CuAu-ordered Ga$_{0.5}$Al$_{0.5}$N, under biaxial strain of +1% in the (001) plane | RPBE | cell volume per atom: 11.6 Å^3/atom
α-Sn (space group Fd$\bar{3}$m), at 3 gigapascals | optB88-vdW | cell volume per atom: 34.8 Å^3/atom [expt.: Sn (Fd-3m) at ambient pressure: volume = 34.19 Å³/atom (diffraction)]
cubic MnPb (space group P2$_1$3) | rev-vdW-DF2 | cell volume per atom: 20.0 Å^3/atom
hexagonal ordered Sn$_{0.5}$Ge$_{0.5}$ (space group P6$_3$/mmc) | PET-OMAD-S (machine-learned potential) | cell volume per atom: 23.6 Å^3/atom